First-principles data

With DFT-PBEsol, we obtain for otavite (cadmium(II) carbonate) [#167] a mean atomic volume of 11.5 Å3/atom. In the lab, CdCO3 (R-3c) shows a volume of 11.39 Å³/atom (diffraction).
With PET-OMAD-S (machine-learned potential), we obtain for tetragonal Lu2CH2 [#119] a lowest optical-branch frequency at the BZ center (negative for an imaginary mode) of 101.7 cm-1.
Calculations on orthorhombic Ni4GeSi [#26] (-0.8% biaxial strain in the (100) plane) with PET-OMat-S (machine-learned potential) yield a strain energy of 1.045 meV atom⁻¹ and an avg. in-plane stress (+ = tension) of -1.909 GPa.
Calculations on tetragonal BaAl2HfO6 [#123] (at 5 GPa) with DFT-PBEsol yield an electron effective mass of 0.51 m₀.
With HSE03, we obtain for InGa2Al3N6 [P3m1] a theoretical bandgap energy of 2.19 eV.
Calculations on Sb2Te3 [R-3m] (-4.5% biaxial strain in the (0001) plane) with MACE-MPA-0+D3(BJ) (machine-learned potential) yield a strain energy of 22.16 meV atom⁻¹ and an avg. in-plane stress (+ = tension) of -2.636 GPa.
With DFT-r2SCAN, we obtain for cubic disodium oxide [#224] (on the lattice of Ag2O) a theoretical direct gap Eg,dir of 1.203 eV.
With DFT-r2SCAN, we obtain for tetragonal CdMg4O5 [#119] (-0.8% biaxial strain in the (001) plane) (remark: doubtful) a harmonic average of the effective mass of holes over crystal directions of 1.621 m₀.